Computed values

formula & symmetry & system & functional & remark & result & lab value \\
\hline
SnFCl & P4/nmm & - & GGA-PBEsol & - & density ρ 5.062 g/cm3; average nearest-neighbour interatomic distance 2.646 angstrom; a-axis lattice constant 3.966 angstrom; lattice constant c 7.222 angstrom; mean distance between the tin site and the 4 closest atoms 2.473 angstrom & - \\
ordered W0.5Mo0.5STe & P3m1 & biaxial ε_∥ = +1.5%, (0001) plane & PBE+D3(BJ) & - & ε_⊥ (normal to the (0001) plane) -0.591 % & - \\
ScBa2NbO6 & P4/mmm & biaxial ε_∥ = +3%, (001) plane & GGA-PBEsol & - & V/N 14 Å3/atom & - \\
MgCd2SSe2 & P-3m1 & - & GGA-PBE & - & compression modulus 65 GPa & - \\
Mo3Co & Pm-3n & - & GGA-PBEsol & - & E_f 0.1 eV per atom & - \\
ordered Sn0.5Ge0.25Si0.25 & P21/m & - & MACE-MPA-0 (machine-learned potential) & - & elastic Debye temperature θ_D 213.6 K & - \\
ordered SnGe0.5Si1.5N4 & Pm & +1.2% [001] uniaxial strain & HSE06@PBE & - & theoretical energy band gap 3.2 eV & - \\
Ni3Fe & I4/mmm & -0.75% [110] uniaxial strain & GGA-PBE & - & a-axis lattice constant 3.527 angstrom; lattice constant c 7.110 angstrom; density ρ 8.708 g/cm3; average nearest-neighbour interatomic distance 2.485 angstrom; shortest bond length from Fe to its first coordination sphere 2.485 angstrom; longest Fe–neighbour distance in the first coordination sphere 2.504 angstrom & - \\
orthorhombic perovskite CaTiO3 & - & - & revPBE & - & V/N 12 Å3/atom & volume 11.18 Å³/atom (diffraction) \\
L10 NiFe & P4/mmm & - & DFT-LDA & - & density of states within about 0.2 eV of the Fermi energy 0.668 states/eV per atom; average Fermi velocity 4.337 10⁵ m/s; spin polarization near E_F -18.09 %; maximum spin magnetic moment on a single atom 2.412 μ_B & Fe0.5Ni0.5 (alloy, Fm-3m): ordered moment 2.54 μB (single crystal, for Fe, 300 K, disordered, neutron scattering) \\
ordered YGa0.5In0.5N2 & I-4m2 & - & MS2 & - & hole conductivity effective mass (directional harmonic mean) 0.853 m0 & - \\
Pt3NiSi4 & Pm & +2% biaxial strain in the (010) plane & GGA-PBE & - & a-axis lattice constant 5.610 angstrom; cell length b 3.486 angstrom; lattice constant c 6.067 angstrom; density ρ 10.59 g/cm3; average nearest-neighbour interatomic distance 2.401 angstrom; shortest bond length from Pt to its first coordination sphere 2.375 angstrom & - \\
ordered Cd0.5Zn0.5Se & P3m1 & - & GGA-PBE & - & average electron effective mass 0.08 m0 & - \\
ordered PbS0.25Se0.75 & Pmm2 & - & DFT-LDA & doubtful & V/N 26 Å3/atom & - \\
Ga3B2P3Sb2 & R3m & at 4 GPa & GGA-PBE & - & a-axis lattice constant 3.741 angstrom; lattice constant c 47.16 angstrom; density ρ 4.944 g/cm3; average nearest-neighbour interatomic distance 2.236 angstrom; shortest bond length from Sb to its first coordination sphere 2.269 angstrom; longest Sb–neighbour distance in the first coordination sphere 2.614 angstrom & - \\
Gd2Zn6Si3 & P-62m & - & PBE+U & - & a-axis lattice constant 7.498 angstrom; lattice constant c 4.028 angstrom & - \\
CaNi2Ga3 & Cmcm & - & GGA-PBE & - & E_f -0.5 eV per atom & - \\
KAsCO & R3m & - & GGA-PBEsol & - & density ρ 2.140 g/cm3; average nearest-neighbour interatomic distance 1.762 angstrom; a-axis lattice constant 4.915 angstrom; mean first-shell distance at the As site 1.724 angstrom & - \\
ordered Mg0.5Zn0.5O & P3m1 & uniaxial strain ∥ [0001]: +2%, transverse dimensions constant & GGA-PBEsol & doubtful: the differences between the cells may be largely numerical noise or rounding & average electron effective mass 0.25 m0 & - \\
ordered Cd0.5Hg0.5InAlO4 & Pm & - & HSE06@PBE & - & theoretical energy band gap 1.9 eV & - \\
Bi5SbSeTe8 & - & two-dimensional (2D) nanosheet, -0.75% uniaxial strain along the shortest lattice vector & GGA-PBEsol & - & valence band maximum below the vacuum level 5.3 eV & - \\
AlTaO4 & I41md & - & GGA-PBE & doubtful: it includes the strain energy of another functional's geometry & E_f -2.8 eV per atom & - \\
InBr & Cmcm & under 3 GPa pressure & GGA-PBEsol & - & theoretical energy band gap 0.4 eV & InBr (Cmcm): band gap 2.13 eV (an indirect exciton gap, at 2 K, by wavelength-modulated absorption, on a single crystal) \\
IrCo2Pt & I-4m2 & biaxial ε_∥ = +1%, (100) plane & GGA-PBEsol & - & net magnetic moment μ 0.8 μB/atom & - \\
ZnY6SiN8 & Pm & - & WC & - & V/N 16 Å3/atom & - \\
Fe3CoNi2 & C2/m & -1% [001] uniaxial strain & GGA-PBEsol & - & net magnetic moment μ 1.8 μB/atom & - \\
CrFeAlSb & P21 & uniaxial strain ∥ [001]: +2%, transverse dimensions constant & GGA-PBE & - & average nearest-neighbour interatomic distance 2.554 angstrom; shortest bond length from Cr to its first coordination sphere 2.619 angstrom; longest Cr–neighbour distance in the first coordination sphere 3.178 angstrom & - \\
Ni2In3 & P-3m1 & +1.5% biaxial strain in the (11-20) plane, other dimensions held & GGA-PBEsol & - & average nearest-neighbour interatomic distance 2.638 angstrom; shortest bond length from In to its first coordination sphere 2.632 angstrom; longest In–neighbour distance in the first coordination sphere 3.179 angstrom & - \\
hexagonal ZnTe & P63mc & - & r2SCAN meta-GGA & - & V/N 28 Å3/atom & volume 27.59 Å³/atom (diffraction) \\
Ni2AsBr & P-4m2 & - & MACE-MPA-0 (machine-learned potential) & - & compression modulus 47 GPa & - \\
Mn3BN3 & P4/mmm & - & PET-OMat-S (machine-learned potential) & - & E_f -0.2 eV per atom & - \\
Sc2GeSiO7 & Cm & - & GGA-PBEsol & - & theoretical lowest direct bandgap 4.609 eV & - \\